DFT results

Crystal	Space group	System	Theory	Result	expt.
wolframite-type GaTaO4	-	+2.4% biaxial strain in the (001) plane	DFT-r2SCAN	lowest zone-center optical phonon frequency (negative if imaginary) 108.5 cm-1	-
C4 Si1 Ta2 V1	P3m1	-	MACE-MPA-0 (machine-learned potential)	lowest zone-center optical phonon frequency (negative if imaginary) 47.63 cm-1	-
intermetallic Pd2AuSn2	P3m1	at 3 GPa	DFT-PBEsol	lowest zone-center optical phonon frequency (negative if imaginary) 57.87 cm-1	-
MoVC	P21/m	-	DFT-HSE06	lowest zone-center optical phonon frequency (negative if imaginary) 194.0 cm-1	-
potassium silver zirconium selenide KAg3ZrSe4	P-43m	+1.6% uniaxial strain along [110], other dimensions held	PET-OMat-S (machine-learned potential)	lowest zone-center optical phonon frequency (negative if imaginary) 38.65 cm-1	-
2H-CuAlO2	P6_3/mmc	-2.4% biaxial strain in the (11-20) plane	DFT-r2SCAN	lowest zone-center optical phonon frequency (negative if imaginary) 61.24 cm-1; average high-frequency dielectric constant 5.285; long-wavelength index of refraction (isotropic average) 2.299	unstrained CuAlO2 (R-3m): electronic permittivity 3.6 (single crystal, along c, refractive index from interference fringes)
MgZrZn	P4/nmm	+3.6% biaxial strain in the (001) plane	BEEF-vdW	lowest zone-center optical phonon frequency (negative if imaginary) 57.70 cm-1	-
intermetallic MoCo5	Cmmm	-	MACE-MPA-0 (machine-learned potential)	lowest zone-center optical phonon frequency (negative if imaginary) 126.8 cm-1	-
potassium gold iodide K3Au2I	P4/mmm	-	SevenNet-0 (machine-learned potential)	lowest zone-center optical phonon frequency (negative if imaginary) 26.86 cm-1	-
manganese aluminum germanide MnAlGe	Pnma	on the lattice of MnAlSi	DFT-PBEsol	lowest zone-center optical phonon frequency (negative if imaginary) 138.8 cm-1	-
iron copper sulfide FeCu4S4	I-42m	at 3 GPa	PET-OMat-S (machine-learned potential)	lowest zone-center optical phonon frequency (negative if imaginary) 76.46 cm-1	-
Cl1 I1 Tl2	Amm2	-1% biaxial strain in the (001) plane	DFT (LDA)	lowest zone-center optical phonon frequency (negative if imaginary) 23.93 cm-1	-
L12 Pt3In	Pm-3m	+2.25% uniaxial strain along [111], other dimensions held	DFT-HSE06	lowest zone-center optical phonon frequency (negative if imaginary) 94.50 cm-1	-
γ''-NbNi3	-	-1% uniaxial strain along [001]	DFT-PBEsol	lowest zone-center optical phonon frequency (negative if imaginary) 187.2 cm-1	-
TiGe	P4/mmm	-	DFT-PBEsol	lowest zone-center optical phonon frequency (negative if imaginary) 153.1 cm-1	-
zirconium ruthenium carbide ZrRu3C	Pm-3m	-	DFT-r2SCAN	lowest zone-center optical phonon frequency (negative if imaginary) 156.5 cm-1; EPC constant λ 0.194; electronic mean free path at T = 300 K 19.64 nm	-
Hg2 S1 Se1 Te2 Zn2	Pm	-	DFT-r2SCAN	lowest zone-center optical phonon frequency (negative if imaginary) 18.66 cm-1	-
intermetallic Rb2LiBi	Cmcm	+1% biaxial strain in the (001) plane	DFT-PBEsol	lowest zone-center optical phonon frequency (negative if imaginary) 40.09 cm-1	-
laitakarite (Bi4Se3)	-	-4.5% uniaxial strain along [1-100]	MACE-MPA-0+D3(BJ) (machine-learned potential)	lowest zone-center optical phonon frequency (negative if imaginary) 32.68 cm-1	-
niobium gallium bromide NbGaBr6	R-3	-	PET-MAD-S 1.6 (machine-learned potential)	lowest zone-center optical phonon frequency (negative if imaginary) -38.61 cm-1	-
chromium carbide Cr4C5	I4/m	-	DFT-PBEsol	lowest zone-center optical phonon frequency (negative if imaginary) 46.74 cm-1	-
Sc8Zr2MgZn	I4/mmm	-	DFT-PBEsol	lowest zone-center optical phonon frequency (negative if imaginary) 75.23 cm-1	-
magnesium zinc telluride MgZn6Te7	R3m	-	DFT-PBEsol	lowest zone-center optical phonon frequency (negative if imaginary) 20.26 cm-1	-
intermetallic TiV2Ru	F-43m	at 9 GPa	HISS	lowest zone-center optical phonon frequency (negative if imaginary) 217.6 cm-1	-